Formula & Symmetry & System & Method & Remark & Result & experiment \\
\hline
La3YO6 & Pm & -1.5% biaxial strain in the (001) plane & SevenNet-0 (machine-learned potential) & - & energy relative to the unstrained structure 1.659 meV per atom; mean biaxial stress (tension positive) -1.167 GPa & - \\
Si$_5$C$_4$Ge & Cm, no. 8 & - & DFT (LDA) & - & E$_{form}$ 0.2 eV atom⁻¹ & - \\
ZnSnO2 & P4mm & - & SevenNet-l3i5 (machine-learned potential) & doubtful: it includes the strain energy of another functional's geometry & E$_{form}$ -1.1 eV atom⁻¹ & - \\
Pd$_2$GeSi & Pmc2$_1$, no. 26 & - & PET-MAD-S 1.6 (machine-learned potential) & - & average volume per atom 15 A^3/atom & - \\
WZrS$_4$ & - & free-standing 2D crystal, uniaxial ΔL/L$_0$ = +1% along the in-plane direction orthogonal to a shortest lattice vector & DFT-PBEsol & - & vacuum work function 6.1 eV & - \\
hexagonal MoP & - & P = 1.5 GPa & DFT-PBEsol & - & unit-cell parameter a 3.201 Å; length of lattice vector c 3.171 Å; density 7.489 g/cc; mean nearest-neighbour distance 2.435 Å; shortest center-to-vertex distance in the P coordination polyhedron 2.435 Å; maximum first-shell bond length around phosphorus 2.435 Å & MoP (hP2, P-6m2) at ambient pressure: a = 3.23 Å; MoP (hexagonal, P-6m2) at ambient pressure: density = 7.34 g/cm³ (298 K) \\
PbSe & - & sheet & DFT-PBEsol & doubtful & E$_{vac}$ − E$_{CBM}$ 4.3 eV & - \\
HfTaNbC$_3$ & P3m1, no. 156 & - & MACE-MPA-0 (machine-learned potential) & - & arithmetic mean of the Voigt and Reuss shear moduli 208.6 GPa; Young's modulus E in the Hill approximation 517.1 GPa; elastic tensor component C$_{11}$ 593.5 GPa; elastic tensor component C$_{12}$ 181.7 GPa; elastic tensor component C$_{13}$ 209.6 GPa; elastic tensor component C$_{33}$ 590.8 GPa & - \\
chalcopyrite AgGaSe$_2$ & I$\bar{4}$2d, no. 122 & - & DFT (r2SCAN) & - & average volume per atom 25 A^3/atom & volume = 24.26 Å³/atom (diffraction) \\
LaAl$_4$ & I4/mmm, no. 139 & at the lattice parameters of SrAl$_4$ & DFT-PBE & - & density of states within about 0.2 eV of the Fermi energy 0.529 states/eV per atom; Drude ħω_p (rms average over x, y and z) 4.873 eV; in-plane Drude plasma frequency 4.739 eV; Drude plasma energy ħω_p along the c axis 5.130 eV; mean ρ$_0$ × λ over crystal directions 13.63 10⁻¹⁶ Ω m²; in-plane ρ$_0$ × λ (⊥ c) 15.59 10⁻¹⁶ Ω m² & - \\
MgZnO$_2$ & R3m, no. 160 & - & HSE06@PBE & - & calculated band-gap energy 3.5 eV & MgZnO2 (alloy, P63mc): band gap = 4.5 eV (film) \\
KAuO2 & Cmcm & -1% uniaxial strain along [001] & DFT-PBE & - & unit-cell parameter a 4.526 Å; length of lattice vector b 12.06 Å; length of lattice vector c 6.011 Å; density 5.427 g/cc; mean nearest-neighbour distance 2.195 Å; shortest center-to-vertex distance in the K coordination polyhedron 2.713 Å & unstrained KAuO2 (Pmmm): density = 7.06 g/cm³ (X-ray powder diffraction) \\
CdCoSeTe & Cm, no. 8 & - & DFT-PBEsol & - & total magnetic moment per atom 0.0 μ_B/atom & - \\
wurtzite LiF & P6$_3$mc, no. 186 & -1% equibiaxial strain in (0001) & WC & - & average volume per atom 10 A^3/atom & unstrained LiF (Fm-3m): volume = 8.17 Å³/atom (diffraction) \\
InAgHf$_2$O$_6$ & I$\bar{4}$2m, no. 121 & - & DFT (r2SCAN) & - & density 8.933 g/cc; mean nearest-neighbour distance 2.136 Å; unit-cell parameter a 5.555 Å; length of lattice vector c 8.139 Å; mean distance between the hafnium site and the 6 closest atoms 2.068 Å & - \\
CuS & P4$_2$/mmc, no. 131 & P = 5 GPa & DFT-PBE & - & min. optical phonon freq. at Γ (imag. as negative) 123.1 cm-1 & - \\